Simulation summary

Within r2SCAN+rVV10, AsCsRbTe3Tl [P2_13] (temperature: 300) is found to have a lattice thermal conductivity along c at 300 K by the Boltzmann equation in r2SCAN of 0.22 W/(m K). S3Sc2 [C2/m] (temperature: 300) was studied in r²SCAN, where its lattice thermal conductivity along c at 300 K by the Boltzmann equation in r2SCAN equals 4.30 W/(m K). xenotime YPO4 [I41/amd] (temperature: 300) was studied in r²SCAN, where its lattice thermal conductivity along c at 300 K by the Boltzmann equation in r2SCAN equals 22.46 W/(m K). In experiments on it, the thermal conductivity is 12.02 W/(m K) (polycrystal, 98% dense, 293 K, from thermal diffusivity and specific heat). scheelite GeHfO4 (temperature: 300) was studied in r2SCAN+rVV10, where its lattice thermal conductivity along c at 300 K by the Boltzmann equation in r2SCAN equals 10.43 W/(m K). Within r²SCAN, Cs2PbSi [P-42c] (temperature: 300) is found to have a lattice thermal conductivity along c at 300 K by the Boltzmann equation in r2SCAN of 0.21 W/(m K). BaKSi2Te8TlZn2 [P222] (temperature: 300) was studied in r²SCAN, where its lattice thermal conductivity along c at 300 K by the Boltzmann equation in r2SCAN equals 0.61 W/(m K). As2GeRa [I-42d] (temperature: 300) was studied in r2SCAN+rVV10, where its lattice thermal conductivity along c at 300 K by the Boltzmann equation in r2SCAN equals 0.69 W/(m K). Within r2SCAN+rVV10, GaHg2ITe3 [Cm] (temperature: 300) is found to have a lattice thermal conductivity along c at 300 K by the Boltzmann equation in r2SCAN of 0.68 W/(m K). Within r²SCAN, Ga2Al4O9 [P-3c1] (temperature: 300) is found to have a lattice thermal conductivity along c at 300 K by the Boltzmann equation in r2SCAN of 17.69 W/(m K). Within r2SCAN+rVV10, herzenbergite (SSn) (temperature: 300) is found to have a lattice thermal conductivity along c at 300 K by the Boltzmann equation in r2SCAN of 1.79 W/(m K). In experiments on it, the thermal conductivity is 1.23 W/(m K) (polycrystal, 295 K, less the electrons' part, laser flash). KSbSn [R3m] (temperature: 300) was studied in r²SCAN, where its lattice thermal conductivity along c at 300 K by the Boltzmann equation in r2SCAN equals 1.48 W/(m K). Within r²SCAN, ordered CuGa0.5Al0.5O2 [C2/m] (temperature: 300) is found to have a lattice thermal conductivity along c at 300 K by the Boltzmann equation in r2SCAN of 20.30 W/(m K). HfZrO4 [Cmmm] (temperature: 300) was studied in r²SCAN, where its lattice thermal conductivity along c at 300 K by the Boltzmann equation in r2SCAN equals 27.82 W/(m K). Within r2SCAN+rVV10, YIn7N8 [P3m1] (temperature: 300, grain: 20) is found to have a lattice thermal conductivity along c at 300 K by the Boltzmann equation in r2SCAN of 54.91 W/(m K). HgZnS2 [I-42d] (temperature: 300) was studied in r2SCAN+rVV10, where its lattice thermal conductivity along c at 300 K by the Boltzmann equation in r2SCAN equals 1.15 W/(m K). La2YAlTe6 [Cmc21] (temperature: 300) was studied in r2SCAN+rVV10, where its lattice thermal conductivity along c at 300 K by the Boltzmann equation in r2SCAN equals 1.40 W/(m K). CdTe (temperature: 300) was studied in r²SCAN, where its lattice thermal conductivity along c at 300 K by the Boltzmann equation in r2SCAN equals 6.18 W/(m K). Measurements on CdTe (F-43m) find a thermal conductivity of 6.2 W/(m K). Within r2SCAN+rVV10, ordered WSiAs0.5P2.5 [P3m1] (temperature: 300) is found to have a lattice thermal conductivity along c at 300 K by the Boltzmann equation in r2SCAN of 2.08 W/(m K). Al2N3OP [P2_1/m] (temperature: 300, grain: 20) was studied in r²SCAN, where its lattice thermal conductivity along c at 300 K by the Boltzmann equation in r2SCAN equals 48.50 W/(m K). Within r²SCAN, chalcopyrite P2SiZn (temperature: 300, grain: 20) is found to have a lattice thermal conductivity along c at 300 K by the Boltzmann equation in r2SCAN of 27.88 W/(m K). ordered Mg0.5Cd0.5Cl2 [P2/m] (temperature: 300) was studied in r2SCAN+rVV10, where its lattice thermal conductivity along c at 300 K by the Boltzmann equation in r2SCAN equals 1.23 W/(m K). MgBeO2 [I-42d] (temperature: 300) was studied in r²SCAN, where its lattice thermal conductivity along c at 300 K by the Boltzmann equation in r2SCAN equals 30.05 W/(m K) and its ratio of the lattice thermal conductivity to the linear expansion at 300 K in r2SCAN equals 6.82 MW/m. Within r2SCAN+rVV10, Be3PoTe2 [P3m1] (temperature: 300) is found to have a lattice thermal conductivity along c at 300 K by the Boltzmann equation in r2SCAN of 26.96 W/(m K). Within r²SCAN, B7N5O3 [R3m] (temperature: 300, grain: 20) is found to have a lattice thermal conductivity along c at 300 K by the Boltzmann equation in r2SCAN of 120.61 W/(m K). Within r²SCAN, InO6SnTa [P321] (temperature: 300) is found to have a lattice thermal conductivity along c at 300 K by the Boltzmann equation in r2SCAN of 7.57 W/(m K). La2Be2SiO7 [P-421m] (temperature: 300) was studied in r²SCAN, where its lattice thermal conductivity along c at 300 K by the Boltzmann equation in r2SCAN equals 8.01 W/(m K). Within r²SCAN, AlB2CoO6 [R32] (temperature: 300, grain: 20) is found to have a lattice thermal conductivity along c at 300 K by the Boltzmann equation in r2SCAN of 34.93 W/(m K). Co4CuGe4Nb3SiTi2 [I-4m2] (temperature: 300) was studied in r²SCAN, where its lattice thermal conductivity along c at 300 K by the Boltzmann equation in r2SCAN equals 11.87 W/(m K). Within r²SCAN, Ba6CeO8 [Fm-3m] (temperature: 300) is found to have a lattice thermal conductivity along c at 300 K by the Boltzmann equation in r2SCAN of 1.72 W/(m K). InK3Nd4Te8 [R-3m] (temperature: 300) was studied in r2SCAN+rVV10, where its lattice thermal conductivity along c at 300 K by the Boltzmann equation in r2SCAN equals 1.01 W/(m K). ZnSi2Se [R3m] (temperature: 300, grain: 20) was studied in r²SCAN, where its lattice thermal conductivity along c at 300 K by the Boltzmann equation in r2SCAN equals 17.83 W/(m K). Within r²SCAN, KLuO2 [R-3m] (temperature: 300) is found to have a lattice thermal conductivity along c at 300 K by the Boltzmann equation in r2SCAN of 4.20 W/(m K).